At the rev-vdW-DF2 level, SnMoS4 (space group Pmma) (+0.8% biaxial strain in the (010) plane) shows a volume of 20 Å³ per atom.
According to DFT (r2SCAN), HfWCSi (space group R3m) (at 5 GPa) has a computed band gap of 0.0 eV.
At the hybrid DFT (HSE06) level, V8Ge (space group I4/mmm, No. 139) shows a computed band gap of 0.0 eV.
At the SevenNet-l3i5 (machine-learned potential) level, Ru7Co (space group Fm-3m, No. 225) shows a bulk modulus of 311 GPa.
According to DFT (PBEsol), Ba6Ni5O15 (space group R32) (+1% biaxial strain in the (10-10) plane) (remark: doubtful: the gap is so narrow that the bands may be crossed or inverted) has a computed band gap of 0.0 eV.
According to DFT (PBEsol), FeCo3Ni12 (space group P4/mmm, No. 123) has a volume of 10 Å³ per atom.
At the hybrid DFT (HSE06) level, Ag6Si2O7 (space group C2/m) (remark: doubtful: it includes the strain energy of another functional's geometry) shows a formation energy of -1.2 eV per atom.
At the DFT (r2SCAN) level, CuSiSbS (space group R3m, No. 160) shows a density of 4.658 g/cm³, a mean distance to the nearest neighbour of 2.293 Å, a lattice constant a of 3.961 Å, a lattice constant c of 19.32 Å and a mean distance from the Sb site to its 4 nearest neighbours of 2.584 Å.
According to HSE06+D3, InS (space group P-3m1, No. 164) has a computed band gap of 1.7 eV. As measured, InS (Pnnm) has a band gap of 1.9 eV (single crystal, 300 K, optical measurements).
At the DFT-LDA level, Ti2FeN (space group R-3m, No. 166) shows a net magnetic moment of 0.0 μB per atom.
According to DFT (r2SCAN), Sr4In2Au6Sn3Ge5 (space group Fmm2, No. 42) has a lattice constant a of 8.905 Å, a lattice constant b of 9.038 Å, a lattice constant c of 23.32 Å, a density of 8.781 g/cm³ and a mean distance to the nearest neighbour of 2.804 Å.
At the DFT (PBEsol) level, LuPt2Ge2 (space group I4/mmm, No. 139) shows a density of states within about 0.4 eV of the Fermi level of 0.514 states/eV per atom and a highest zone-centre vibration of the computed cell of 294.8 cm⁻¹.
According to DFT-LDA, TaRu2In (space group Fm-3m) has a mean Fermi velocity of 2.924 10⁵ m/s.
According to DFT-LDA, hcp Sn (space group P63/mmc) (remark: doubtful: it includes the strain energy of another functional's geometry) has an energy relative to the I4/mmm structure of 5.95 meV/atom.
According to DFT (PBEsol), Ta2CrCo (space group P4/mmm, No. 123) has a volume of 14 Å³ per atom.
According to mBEEF, PuIn3 (space group Pm-3m, No. 221) has a density of states within about 0.4 eV of the Fermi level of 1.397 states/eV per atom and a largest spin moment on one atom of 5.661 μB.
According to WC, Pd2MnGa (space group Fm-3m, No. 225) has a density of states within about 0.2 eV of the Fermi level of 0.486 states/eV per atom, a mean Fermi velocity of 6.282 10⁵ m/s, a spin polarisation near the Fermi level of -19.89 % and a largest spin moment on one atom of 3.663 μB.
According to r²SCAN+rVV10, NbCu7 (space group Fm-3m, No. 225) has a computed band gap of 0.0 eV.
At the DFT (PBEsol) level, Ni2CoSn (space group F-43m) shows a formation energy of -0.1 eV per atom.
At the MACE-MPA-0 (machine-learned potential) level, Gd6As2P3Te (space group C2/m) shows a formation energy of -1.6 eV per atom.
At the DFT (r2SCAN) level, CrFe2Cu (space group I4/mmm, No. 139) (remark: doubtful) shows a formation energy of 0.2 eV per atom.
According to vdW-DF-C09, HfTi3CrC5 (space group R3m, No. 160) (remark: doubtful: the average over energy may be far from the value at the Fermi level itself, and can even change the other way) has a density of states within about 0.2 eV of the Fermi level of 0.308 states/eV per atom.
According to hybrid DFT (HSE06), Cu2InGaO4 (space group P-6m2) has a formation energy of -1.3 eV per atom.
According to DFT (PBEsol), ordered RuSi1.5Ge0.5 (space group Pn-3m, No. 224) has a computed band gap of 0.0 eV.
According to vdW-DF2, TiNiCuAl (space group P-3m1, No. 164) has a computed band gap of 0.0 eV.
According to DFT (PBEsol), Ir7In (space group Fm-3m, No. 225) (remark: without LO-TO splitting) has a highest zone-center phonon frequency of 233 cm⁻¹.
According to hybrid DFT (HSE06), Mg3LaHf2 (space group P4/mmm, No. 123) (remark: doubtful: it relaxed to a cell whose proportions differ from the given one's by over 8%) has a lowest optical phonon at the zone centre (negative if imaginary) of 55.85 cm⁻¹.
According to DFT-LDA, FeNi5 (space group Pmmm) (+3.38% shear strain between [001] and [010]) has a computed band gap of 0.0 eV.
At the MACE-MPA-0 (machine-learned potential) level, weberite-type Ag2Te2O7 (+0.75% biaxial strain in the (001) plane) shows an energy relative to the unstrained cell of 0.866 meV/atom and a mean in-plane stress, positive in tension of 1.371 GPa.
At the CHGNet 0.3.0 (machine-learned potential) level, Au2CdGeTe4 (space group Amm2, No. 38) (remark: doubtful: it relaxed to a cell whose proportions differ from the given one's by over 8%) shows a volume of 33 Å³ per atom.
According to DFT (PBEsol), NbMo3Co3 (space group P-6m2, No. 187) (-2.25% uniaxial strain along [11-20]) has a density of states within about 0.2 eV of the Fermi level of 0.964 states/eV per atom, an energy relative to the unstrained cell of 7.640 meV/atom and a uniaxial stress, positive in tension of -8.701 GPa.
At the EV93 level, B2 MnRh (spins parallel) shows a net magnetic moment of 2.0 μB per atom.